r²SCAN+U predicts that Nb6Mn3O11 [P-3m1, no. 164] (remark: the magnetic order is undecided) has a largest atomic moment of 4.21 μB, a magnetisation of 0.00 T and a lead of parallel spins over the best other order of -29 meV per magnetic atom.

r2SCAN predicts that Sn2Fe5B [I4/mcm, no. 140] has a largest atomic moment of 2.59 μB, a magnetisation of 1.32 T, a size of the spin polarisation at Fermi level of 46 % and a lead of parallel spins over the best other order of 15 meV per magnetic atom.

r2SCAN predicts that TlGdSe2 [R-3m] has a largest atomic moment of 6.99 μB, a magnetisation of 0.00 T and a lead of parallel spins over the best other order of -3 meV per magnetic atom.

r²SCAN+U gives spinel MnFe2O4 [Fd-3m] a largest atomic moment of 3.99 μB, a magnetisation of 0.75 T and a lead of parallel spins over the best other order of -170 meV per magnetic atom. In experiments on it, the ordered moment is 4.6 μB (spinel, powder, for Mn, 4.2 K, mean over tetrahedral A site, about 81% Mn, rest Fe, neutron diffraction) and the saturation magnetisation is 0.52 T (spinel).

r²SCAN+rVV10 gives GaGdCl [R-3m, no. 166] a largest atomic moment of 7.06 μB, a magnetisation of 0.00 T, a size of the spin polarisation at Fermi level of 0.00 % and a lead of parallel spins over the best other order of -16 meV per magnetic atom.

r2SCAN gives TlCdCe [P6_3/mmc, no. 194] a largest atomic moment of 1.26 μB, a magnetisation of 0.00 T, a size of the spin polarisation at Fermi level of 0.00 % and a lead of parallel spins over the best other order of -8 meV per magnetic atom.

r2SCAN gives Co3U2Ge [P6_3/mmc, no. 194] (remark: the magnetic order is undecided) a largest atomic moment of 1.01 μB, a magnetisation of 0.00 T and a size of the spin polarisation at Fermi level of 0.00 %.

r²SCAN+rVV10 predicts that hexagonal cerium orthophosphate (remark: the magnetic order is undecided) has a largest atomic moment of 0.95 μB, a magnetisation of 0.04 T and a lead of parallel spins over the best other order of 0.0 meV per magnetic atom.

r²SCAN+U gives V4FeLi3O12 [C2, no. 5] a largest atomic moment of 3.93 μB, a magnetisation of 0.00 T and a lead of parallel spins over the best other order of -29 meV per magnetic atom.

r²SCAN+rVV10 predicts that In5Se8 [F-43m] (remark: the magnetic order is undecided) has a largest atomic moment of 0.07 μB, a magnetisation of 0.02 T, a size of the spin polarisation at Fermi level of 21 % and a lead of parallel spins over the best other order of 0.0 meV per magnetic atom.

r2SCAN predicts that RuTiCa2O6 [P2_1/c, no. 14] has a largest atomic moment of 1.13 μB, a magnetisation of 0.21 T, a size of the spin polarisation at Fermi level of 100 % and a lead of parallel spins over the best other order of 19 meV per magnetic atom.

r2SCAN predicts that Cu3Sr2O4Cl2 [I4/mmm, no. 139] (remark: the magnetic order is undecided) has a largest atomic moment of 0.66 μB and a magnetisation of 0.06 T. In experiments on it, the ordered moment is 0.8 μB (single crystal, for Cu, 10 K, neutron diffraction).